Calculated properties

Compound  Symmetry  Case  Theory  Remark  Result  experiment
CaScB4  No. 191  (11-20) face, slab thickness = 4.8 Å  DFT-PBEsol  -  calculated band-gap energy 0.0 eV  -
Pt5NiCu4  No. 123  (110) face, slab thickness = 3.8 Å  DFT-r2SCAN  doubtful  vacuum work function 5.3 eV  -
Ir2AuTe4  No. 227  P_Te, 1/32 substitution  BEEF-vdW  doubtful: it includes the strain energy of another functional's geometry  ΔE_sub 0.3 eV  -
Al5P2AsSb2  No. 44  (100) face, slab thickness = 8.2 Å  optB86b-vdW  -  E_vac − E_CBM 4.3 eV  -
Ca4IrO6  No. 167  -  SOGGA  -  largest local spin magnetic moment μ_spin 0.574 μB  ordered moment = 0.42 μB (for Ir, taking the moments' arrangement from a calculation, at 4 K, by neutron diffraction, on a powder)
Y3In4  No. 148  V_In^0 (8-fold site), 28-atom supercell  DFT (LDA)  -  electronic DOS in a window of about ±0.4 eV centered on the Fermi energy 0.714 states/eV per atom  -
PbFe2HfO6  No. 31  -  DFT-PBEsol  not the ground state; doubtful  ΔH_f -1.8 eV/atom  -
UIr2Si2  P4/nmm  -  DFT-PBEsol  not the ground state  mean atomic volume 16 Å^3/atom  volume = 16.25 Å³/atom (diffraction)
YIrGa  No. 62  (001) face, slab thickness = 15.4 Å  DFT-HSE06  -  vacuum work function 2.9 eV  -
Pb2CoWO6  C2/m  -  DFT-HSE06  not the ground state  calculated largest E_g near the Fermi energy 2.514 eV; calculated HOMO-LUMO energy gap ΔE_HL 2.514 eV; largest local spin magnetic moment μ_spin 2.741 μB  -
K2Pd3Te4  Fmmm  (001) surface, 13.5 Å film  optB88-vdW  -  ionization potential 3.7 eV  -
YCu2Zn  No. 62  V_Cu^0 (9-fold site), 32-atom supercell  r²SCAN+D3(BJ)  -  electronic DOS in a window of about ±0.4 eV centered on the Fermi energy 0.498 states/eV per atom  -
BaScO3  No. 221  -  DFT-PBEsol  -  electronic DOS in a window of about ±0.4 eV centered on the Fermi energy 0.991 states/eV per atom  -
Y4P4Te3Se  Cm  -  DFT-r2SCAN  -  electronic DOS in a window of about ±0.4 eV centered on the Fermi energy 0.252 states/eV per atom; energy of mixing ΔE_mix (reference states: YPSe and YPTe, both in space group P21/m) 19.75 meV atom⁻¹  -
MnCoNi2  No. 139  (100) face, slab thickness = 6.9 Å  DFT-r2SCAN  doubtful: it includes the strain energy of another functional's geometry  γ_surf 2.1 J/m^2  -
Ga2Al2NP3  R3m  neutral Al-on-P antisite (next to 3 Al and 1 Ga), 32-atom cell, from the pure elements  r²SCAN+D3(BJ)  -  E_f 4.1 eV  -
TiZn6  No. 166  V_Zn^0 (next to 1 Ti and 10 Zn), 28-site supercell, μ_Zn at the Zn-rich limit  DFT (LDA)  doubtful: it includes the strain energy of another functional's geometry  E_f 1.5 eV  -
ZnS  Cm  Ge substituting for S (site 4 of 5), 1 in 20  DFT-r2SCAN  doubtful  calculated largest E_g near the Fermi energy 1.167 eV  undoped ZnS (phase not stated): band gap = 3.6 eV (bulk)
Sc2InS  -  (11-20)-oriented film, ≈9-Å-thick layer with the outermost S substituted by Te, indices in the ordered crystal's lattice basis  MS-PBEl  -  electronic DOS in a window of about ±0.2 eV centered on the Fermi energy 0.709 states/eV per atom  -
ZrTiFe2  No. 123  Mg_Ti, 1/8 substitution  DFT-r2SCAN  -  electronic DOS in a window of about ±0.4 eV centered on the Fermi energy 0.301 states/eV per atom  -
PdPbF6  No. 148  Cl_F, 1/24 substitution  DFT-PBEsol  -  a-axis lattice constant 5.513 Å; cell length c 15.00 Å; average distance from the dopant site to its nearest neighbor 2.240 Å; relative change in mean atomic volume 1.736 %  -
SrMg5  P4/mmm  neutral Mg vacancy (site 2 of 3), 54-atom cell, Mg-rich  r²SCAN+SOC  doubtful: it includes the strain energy of another functional's geometry  E_f 0.7 eV  -
Pd4Zn2SnGe  No. 123  Li_Zn (8-fold site), 1/8 substitution  DFT-r2SCAN  -  electronic DOS in a window of about ±0.4 eV centered on the Fermi energy 0.367 states/eV per atom  -
LuPb2  No. 139  (100) face, slab thickness = 11.5 Å  WC  -  vacuum work function 3.6 eV  -
CaY2O4  No. 63  -  DFT-HSE06  -  calculated band-gap energy 4.7 eV  -
Al2Si2S3O3  No. 1  -  BEEF-vdW  -  effective mass of electrons 0.58 m0  -
Sb2AsTeSe  No. 12  -  r²SCAN+D3(BJ)  -  mean bond length at the Te site for 3-fold coordination 3.011 Å; mean bond length at the Se site for 3-fold coordination 2.776 Å  -
Mg3HgSe4  No. 31  Bi_Hg, 1/4 substitution  B1WC  -  calculated largest E_g near the Fermi energy 1.477 eV; calculated HOMO-LUMO energy gap ΔE_HL 0.729 eV; total magnetization of the cell 1 μB; largest local spin magnetic moment μ_spin 0.334 μB  -
Sr4Zn3HgO8  No. 166  -  DFT-PBEsol  -  hole conductivity effective mass (directional harmonic mean) 1.286 m0; energy of mixing ΔE_mix (reference states: SrZnO2 and SrHgO2, both in space group R-3m) 6.850 meV atom⁻¹  -
CsHgInCl6  P312  (11-20) surface, 13.5 Å film  HISS  -  calculated band-gap energy 4.9 eV  -
CaYSc2Se4  P2/m  neutral Y interstitial, 32-atom cell, from the pure elements  r²SCAN+SOC  doubtful: it includes the strain energy of another functional's geometry  E_f 4.2 eV  -
Mg6RhBi2  No. 189  (10-10) face, slab thickness = 14.0 Å  optB88-vdW  -  vacuum work function 3.6 eV  -